Computed values

InGaAl2Sb4 [P-4m2] was studied in PBE, where its computed largest spacing between adjacent energy levels near the Fermi level equals 0.293 eV and its computed HOMO-LUMO gap equals 0.293 eV.

Within r2SCAN+rVV10, a neutral Ga vacancy in Al3GaO6 [R-3] (40-atom cell) is found to have a computed largest spacing between adjacent energy levels near the Fermi level of 4.846 eV and a computed HOMO-LUMO gap of 0.000 eV. Experiment gives Al3GaO6 (alloy, R-3c) a band gap of 7.88 eV (film, XPS energy-loss onset).

ordered In0.75Ga0.25Se [P3m1] was studied in HSE06@PBE, where its computed largest spacing between adjacent energy levels near the Fermi level equals 0.868 eV and its computed HOMO-LUMO gap equals 0.868 eV.

A neutral vacancy on the Te sublattice (next to 4 Mg) in Cd1 Mg1 Te3 Zn1 [P3m1] (48-atom simulation cell) was studied in r2SCAN+D4, where its computed largest spacing between adjacent energy levels near the Fermi level equals 1.326 eV and its computed HOMO-LUMO gap equals 1.326 eV.

Within HSE06@PBE, a neutral vacancy on the Se sublattice (site 4 of 5) in Cd3 S1 Se5 Zn3 [P3m1] (36-atom simulation cell) is found to have a computed largest spacing between adjacent energy levels near the Fermi level of 1.624 eV and a computed HOMO-LUMO gap of 1.624 eV.

Within WC, HfWO4 [P21] is found to have a computed largest spacing between adjacent energy levels near the Fermi level of 2.448 eV and a computed HOMO-LUMO gap of 0.086 eV.

An Al-for-Cd substitution in ordered Mg0.5Cd0.5S [R-3m] (1-in-7 replacement) was studied in r2SCAN, where its computed largest spacing between adjacent energy levels near the Fermi level equals 1.934 eV and its computed HOMO-LUMO gap equals 0.000 eV.

A Sb-for-Hg substitution in Cd2 Hg1 S1 Se2 [Imm2] (1-in-5 replacement) was studied in optB88-vdW, where its computed largest spacing between adjacent energy levels near the Fermi level equals 0.773 eV and its computed HOMO-LUMO gap equals 0.000 eV.